First-principles data

formula  space group  system  expt.  theory  remark  result
Pd2Ni3(110)  I4/mmm, no. 139  7.6 Å film  -  PBE  -  magnetic moment 0.59 μ_B/atom
InGaS3  R32, no. 155  -  InGaS3 (P61): band gap = 2.73 eV (imaging spectroscopic ellipsometry)  PBE+D3  -  calculated Eg 0.32 eV
SnSiS2Se2  C2, no. 5  Ga incorporated on the Si sublattice, under +3% of biaxial strain in the (001) plane ({110} on the underlying tetragonal axes), 1 in 5  -  SevenNet-0 (machine-learned potential)  -  energy of substitution 0.47 eV
PdTeSe(11-20)  P3m1, no. 156  5.9 Å film  -  r2SCAN  -  mean nearest-neighbour (NN) spacing 2.533 Å; film thickness measured between the outermost atomic centers 3.671 Å; separation of the closest pair of atoms 2.446 Å
Si4GeC3  P-43m, no. 215  neutral Si-on-Ge antisite defect, 32-atom cell  -  PBE  -  electronic DOS in a window of about ±0.4 eV centered on the Fermi energy 0.105 states/eV per atom
InGaAlAs3(010)  Cm, no. 8  6.2 Å film  -  PET-OMat-S (machine-learned potential)  -  surface energy γ 0.58 J m-2
ZrSiO4  C2, no. 5  -  ZrSiO4 (I41/amd): band gap = 7.1 eV (estimate from synchrotron-excited luminescence spectra)  HSEsol  -  calculated Eg 6.46 eV
V  Im-3m  (110) surface, 16.7 Å film  -  PBE  -  electronic DOS in a window of about ±0.2 eV centered on the Fermi energy 1.654 states/eV per atom
GaAl2As3  -  (100) film, about 10 Å thick ({110} on the underlying cubic axes), with P for the outermost As  -  PBEsol  doubtful  calculated direct band gap 1.095 eV
FeCoMn2  F-43m, no. 216  -  -  PBE  -  magnetic moment 1.71 μ_B/atom
alpha-La2S3(010)  -  6.1 Å film  bulk La2S3 (γ, Th3P4-defect structure, I-43d): optical gap = 2.8 eV  HSE06@PBE  -  calculated direct band gap 3.071 eV
Ta3Ge4Si2(001)  C2, no. 5  13.4 Å film  -  PBEsol  doubtful  electronic DOS in a window of about ±0.2 eV centered on the Fermi energy 0.613 states/eV per atom
Pb4HfZrSn2O12  Amm2, no. 38  -  -  MACE-MPA-0 (machine-learned potential)  -  maximum zone-centre phonon frequency ω_max of the modelled cell 768.8 cm⁻¹
TaP  I4_1md, no. 109  -  -  vdW-DF-cx  doubtful: it includes the strain energy of another functional's geometry  E_f -0.99 eV/atom
AuSn2Sb2  Aea2  (100) surface, 13.1 Å film  -  PET-OMat-S (machine-learned potential)  -  surface energy γ 0.14 J m-2
In3GaN3As  P3m1, no. 156  -  -  PBEsol  -  E_f 0.09 eV/atom